Simulation summary

Crystal	Symmetry	System	Functional	Remark	Conduction band minimum below the vacuum level [eV]	expt.
HfO2	Pca21	(100) surface, 7.8 Å film	PBE	-	3.30	HfO2 (phase not stated): electron affinity 2.5 eV
Pb5S3Se2	R-3m	(11-20) surface, 8.5 Å film	r2SCAN	-	3.32	-
Sn<sub>2</sub>GeSe<sub>6</sub>	P-31m, #162	2D slab, 2 layers	LAK	-	5.28	-
Al<sub>2</sub>TeSe	-	neutral missing tellurium atom in a sheet, 36-atom cell	PBE+D3(BJ)	doubtful	4.25	-
Zr2TiSe6	C2/m	sheet, 2 layers	r²SCAN+D3(BJ)	-	5.40	-
cubic cesium hexafluoroaluminate	-	(110) face, 13.0 Å film	PBEsol	-	1.35	-
yttrium niobate	P2/c, #13	(010) face, 10.8 Å film	PBE	-	3.83	-
bismuth telluride	R-3m, #166	2D slab, 1 layer	AM05	-	4.25	Bi2Te3 (R-3m): electron affinity 5.2 eV
BiScSeTe2	-	neutral Se-on-Te antisite (next to 2 Bi and 1 Sc) in a sheet, 20-atom cell	HSE06	doubtful	4.43	-
HgSO4	Pmn21	(100) surface, 13.1 Å film	LDA	-	6.33	-
wurtzite zinc telluride	P6<sub>3</sub>mc, #186	(10-10) face, 3.7 Å film	PBE+D4	-	3.04	ZnTe (F-43m): electron affinity 3.53 eV
rhombohedral germanium selenide	-	2D slab, 2 layers	rev-vdW-DF2	doubtful	4.75	GeSe (Pnma): electron affinity 4.27 eV (ionisation energy less the band gap)
Ga3As2Sb	Imm2	(010) surface, 18.8 Å film	PBE	-	4.20	-
SnO2	-	(100) film, about 7 Å thick	LDA	-	6.84	-
InGa<sub>2</sub>P<sub>3</sub>	Imm2, #44	(100) face, 7.9 Å film	PBE	-	4.03	-
K2Zn6O7	P42/mnm	(110) surface, 7.7 Å film	TPSS	-	3.20	-